First-principles data

At the HSE06 level, Ti2NbCu in Fm-3m (remark: without LO-TO splitting) shows a top optical phonon of 233 cm⁻¹.
At the HSE06 level, NaPSSe2 in Immm (remark: without LO-TO splitting) shows a top optical phonon of 541 cm⁻¹.
According to SevenNet-l3i5+D3(BJ) (machine-learned potential), ordered GaSe0.5S0.5 in R3m (+1% uniaxial strain along [1-100], other dimensions held) (remark: without LO-TO splitting) has a top optical phonon of 311 cm⁻¹. Experiment gives unstrained GaSe0.5S0.5 (alloy, layered hexagonal, P63/mmc) a highest zone-centre phonon of 340 cm⁻¹ (Raman spectroscopy).
According to PET-OMAD-S (machine-learned potential), ZnInAlSe3Te in P1 (remark: without LO-TO splitting) has a top optical phonon of 347 cm⁻¹.
At the PBEsol level, NaSe (disodium diselenide) in Cmce (remark: without LO-TO splitting) shows a top optical phonon of 230 cm⁻¹.
According to Tersoff (force field), 4H-carborundum (+3% shear strain between [0001] and [1-100]) (remark: without LO-TO splitting) has a top optical phonon of 988 cm⁻¹. Experimentally, unstrained SiC (3-layer polytype, F-43m) has a highest zone-centre phonon of 795 cm⁻¹ (Raman).
According to PET-OMAD-S (machine-learned potential), HfPtCuZn in F-43m (on the lattice of TaPtCuZn) (remark: without LO-TO splitting) has a top optical phonon of 181 cm⁻¹.
According to HSE06, LaPdMnGe2 in I-4m2 (at 20 GPa) (remark: doubtful; without LO-TO splitting) has a top optical phonon of 303 cm⁻¹.
According to PBEsol, B3 beryllium monosulfide (remark: without LO-TO splitting) has a top optical phonon of 576 cm⁻¹.
At the SevenNet-0 (machine-learned potential) level, CsRbLa2O4 in P-6m2 (remark: without LO-TO splitting) shows a top optical phonon of 381 cm⁻¹.
At the r2SCAN level, GaAl3P2As2 in R3m (remark: without LO-TO splitting) shows a top optical phonon of 450 cm⁻¹.
At the r2SCAN level, ZnSe (zinc monoselenide) in P3m1 (+3% biaxial strain in the (0001) plane, other dimensions held) (remark: without LO-TO splitting) shows a top optical phonon of 233 cm⁻¹. When unstrained ZnSe (zinc blende, F-43m) is measured, the highest zone-centre phonon is 205 cm⁻¹ (powder, 300 K, Raman scattering).
According to optPBE-vdW, L10 NiFe in P4/mmm (+3% uniaxial strain along [100]) (remark: without LO-TO splitting) has a top optical phonon of 278 cm⁻¹.
At the PBEsol level, LaCoP in I41md (-0.8% biaxial strain in the (001) plane) (remark: without LO-TO splitting) shows a top optical phonon of 331 cm⁻¹.
At the PET-MAD-S 1.6 (machine-learned potential) level, Ca6SeSTe4 in C2/m (remark: without LO-TO splitting) shows a top optical phonon of 248 cm⁻¹.
According to MACE-MPA-0 (machine-learned potential), Zr4In2BC in P-3m1 (remark: without LO-TO splitting) has a top optical phonon of 463 cm⁻¹.
According to r2SCAN+D3(BJ), Ca2PbBr6 in C2/m (+2.4% biaxial strain in the (001) plane, other dimensions held) (remark: without LO-TO splitting) has a top optical phonon of 222 cm⁻¹.
At the PBEsol level, NaScSSe in P3m1 (remark: without LO-TO splitting) shows a top optical phonon of 323 cm⁻¹.
According to PBEsol, CaAg3Ga2 in Cmmm (remark: without LO-TO splitting) has a top optical phonon of 231 cm⁻¹.
According to PBEsol, MgScCuZn in F-43m (remark: without LO-TO splitting) has a top optical phonon of 267 cm⁻¹.
According to PET-MAD-S 1.6 (machine-learned potential), alpha′-Ag3In (+5.4% shear strain between [110] and [001]) (remark: without LO-TO splitting) has a top optical phonon of 153 cm⁻¹.
At the r2SCAN level, Y3Sc2GaN6 in P3m1 (remark: without LO-TO splitting) shows a top optical phonon of 623 cm⁻¹.
At the PBEsol level, HfGe2 (hafnium digermanide) in Cmcm (+1.5% biaxial strain in the (001) plane) (remark: without LO-TO splitting) shows a top optical phonon of 237 cm⁻¹.
According to HSE06, VNiGa2 in P4/mmm (remark: without LO-TO splitting) has a top optical phonon of 282 cm⁻¹.
At the PET-MAD-S 1.6 (machine-learned potential) level, HfScCu in I4mm (remark: without LO-TO splitting) shows a top optical phonon of 204 cm⁻¹.
According to MACE-MPA-0 (machine-learned potential), ZnPtAl5 in P4/mmm (remark: without LO-TO splitting) has a top optical phonon of 294 cm⁻¹.
At the PBEsol level, SrAuBi in P-6m2 (remark: without LO-TO splitting) shows a top optical phonon of 134 cm⁻¹.
At the PBEsol level, delta-Pd2Al3 (+2% biaxial strain in the (11-20) plane, other dimensions held) (remark: without LO-TO splitting) shows a top optical phonon of 310 cm⁻¹.
According to r2SCAN, zinc-blende gallium mononitride in F-43m (+2.4% biaxial strain in the (110) plane) (remark: without LO-TO splitting) has a top optical phonon of 529 cm⁻¹. In experiments on unstrained GaN (F-43m), the highest zone-centre phonon is 552 cm⁻¹.
According to r2SCAN, Li2Hg2PSb in R3m (on the lattice of Li2Cd2PSb) (remark: without LO-TO splitting) has a top optical phonon of 299 cm⁻¹.
At the LDA level, Ba2ScAuO4 in P4/mmm (on the lattice of Ba2ScAgO4) (remark: without LO-TO splitting) shows a top optical phonon of 697 cm⁻¹.
At the PBEsol level, Y2InSe in R-3m (remark: without LO-TO splitting) shows a top optical phonon of 218 cm⁻¹.